Calculations on francium manganese molybdenum oxide (FrMnMo2O8) in C2/m with r2SCAN+U yield a formation energy of -2.04 eV/atom.
With r2SCAN+rVV10, we obtain for Li2Mg[B6O7(OH)6]2·2H2O in P-1 a formation energy of -2.02 eV/atom.
Calculations on Ti4Ga5Sn in P4/m with r2SCAN yield a formation energy of -0.45 eV/atom.
With r2SCAN, we obtain for potassium dysprosium plutonium oxide (K2DyPuO6) in Fm-3m a formation energy of -2.75 eV/atom.
Calculations on α-CsCl in Pm-3m with r2SCAN+rVV10 yield a formation energy of -2.34 eV/atom. Measurements on it find a formation enthalpy of -443.1 kJ/mol (298.15 K, evaluated thermochemical data).
Calculations on C22H14Br2F4N6O2Zn in C2 with r2SCAN+rVV10 yield a formation energy of -0.29 eV/atom.
Calculations on Nb2WSe4S2 in R3m with r2SCAN+rVV10 yield a formation energy of -0.92 eV/atom.
Calculations on Ba2GeSe2S2 in P21/m with r2SCAN+rVV10 yield a formation energy of -1.65 eV/atom.
With r2SCAN+rVV10, we obtain for SnV4Te8 in F-43m a formation energy of -0.47 eV/atom.
With r2SCAN+rVV10, we obtain for C30H24Mo4N6Ni2O14 in P-1 a formation energy of -0.48 eV/atom.
Calculations on Zr3NiIr2Zn3 in P-62m with r2SCAN yield a formation energy of -0.65 eV/atom.
With r2SCAN, we obtain for HfPd2Al5 in I4/mmm a formation energy of -0.69 eV/atom.
With r2SCAN, we obtain for Ta5GeSi2 in I4/mcm a formation energy of -0.61 eV/atom.
With r2SCAN+U, we obtain for Rb2AgCu2F7 in I4/mmm a formation energy of -2.14 eV/atom.
With r2SCAN, we obtain for TaPdZn2 intermetallic in P4/mmm a formation energy of -0.26 eV/atom.
Calculations on rubidium calcium hafnium oxide (Rb2CaHf3O8) in R3m with r2SCAN yield a formation energy of -3.22 eV/atom.